First-principles data

With r2SCAN+D4, we obtain for Si$_{6}$IBr in P2/m a computed band gap of 0.81 eV.
With HSE06 hybrid DFT, we obtain for Rb2Ga12Se13 in Amm2 a computed band gap of 0.82 eV.
Calculations on Li$_{2}$NaBr$_{3}$ in Cmc2$_{1}$ with DD-RSH-CAM with spin-orbit coupling yield a computed band gap of 7.76 eV.
Calculations on CdI$_{2}$O$_{6}$ in Pca2$_{1}$ with HSE06 hybrid DFT yield a computed band gap of 4.72 eV.
Calculations on BiRbO$_{3}$ in Pm-3m with r2SCAN meta-GGA yield a computed band gap of 0.00 eV.
With HSE06 hybrid DFT, we obtain for ScNb2O2N3 in Cmcm a computed band gap of 1.98 eV.
With r2SCAN meta-GGA, we obtain for Pb$_{2}$MgCa in P4/mmm a computed band gap of 0.00 eV.
With r2SCAN meta-GGA, we obtain for AgLiTe in Pnma a computed band gap of 1.06 eV.
Calculations on GaPbI$_{5}$ in P4/n with HSE06 hybrid DFT yield a computed band gap of 2.46 eV.
With HSE06 hybrid DFT, we obtain for ScO$_{2}$H in Pmn2$_{1}$ a computed band gap of 6.30 eV.
Calculations on Zn$_{3}$LiSbSe$_{2}$ in Imm2 with HSE06 hybrid DFT yield a computed band gap of 1.34 eV.
Calculations on LuRb$_{2}$Si$_{4}$O$_{10}$F in P2$_{1}$/m with r2SCAN meta-GGA yield a computed band gap of 5.44 eV.
With HSE06 hybrid DFT, we obtain for MgZn2TeO6 in R3 a computed band gap of 3.75 eV.
With r2SCAN+rVV10, we obtain for Sr$_{2}$Ge in Fm-3m a computed band gap of 0.51 eV.
Calculations on LuHCl$_{2}$ in R3m with HSE06 hybrid DFT yield a computed band gap of 5.38 eV.
With G0W0 with spin-orbit coupling, we obtain for AuBiO$_{2}$ in Cmcm a computed band gap of 0.98 eV.
With HSE06 hybrid DFT, we obtain for ScCdRbTe$_{3}$ in R3m a computed band gap of 1.77 eV.
With HSE06 hybrid DFT, we obtain for TmCsS$_{2}$ in P6$_{3}$/mmc (remark: 4f levels left out) a computed band gap of 3.11 eV.
Calculations on CdLuCsTe$_{3}$ in Cmcm with HSE06 hybrid DFT yield a computed band gap of 2.19 eV.
With HSE06 hybrid DFT, we obtain for ZrCaN$_{2}$ in I4$_{1}$/amd a computed band gap of 0.94 eV.
Calculations on RhNa$_{3}$Si in P4/nmm with r2SCAN meta-GGA yield a computed band gap of 0.00 eV.
With GW (G0W0 from HSE06), we obtain for NiK$_{2}$Cl$_{6}$ in Fm-3m (start: HSE06) a computed band gap of 2.97 eV.
With G0W0 with spin-orbit coupling, we obtain for CsTl$_{7}$Te$_{4}$O$_{12}$ in P1 a computed band gap of 3.88 eV.
Measurements on NbON (P21/c) find an optical gap of 2.1 eV (at an unstated temperature, on a film). Calculations on baddeleyite-type NbON in P2$_{1}$/c with DD-r2SCANH with spin-orbit coupling yield a computed band gap of 2.63 eV.
In experiments on SnSe2 (CdI2 type (C6), P-3m1), the band gap is 1.0 eV (indirect). Calculations on SnSe$_{2}$ in R-3m with HSE06+D3 yield a computed band gap of 0.77 eV.
Experimentally, MgO2 (Pa-3) has an optical gap of 4.41 eV (nanostructure, UV-Vis absorption). With HSE06 hybrid DFT, we obtain for MgO$_{2}$ in P6$_{3}$/mmc a computed band gap of 4.92 eV.
With HSE06 hybrid DFT, we obtain for AlAuS$_{2}$ in Ibam a computed band gap of 2.10 eV.
With HSE06 hybrid DFT, we obtain for Ba$_{4}$BN$_{3}$H$_{2}$ in P-3m1 a computed band gap of 2.59 eV.
Calculations on RaB$_{2}$S$_{4}$ in I422 with r2SCAN+rVV10 yield a computed band gap of 2.74 eV.
Calculations on pyrite-type SiAs$_{2}$ with r2SCAN meta-GGA yield a computed band gap of 0.00 eV.
With HSE06 hybrid DFT, we obtain for Ba3W2O9 in R-3c a computed band gap of 5.03 eV.
Calculations on Zn2Al3Sb3Se2 in R3m with HSE06 hybrid DFT yield a computed band gap of 0.89 eV.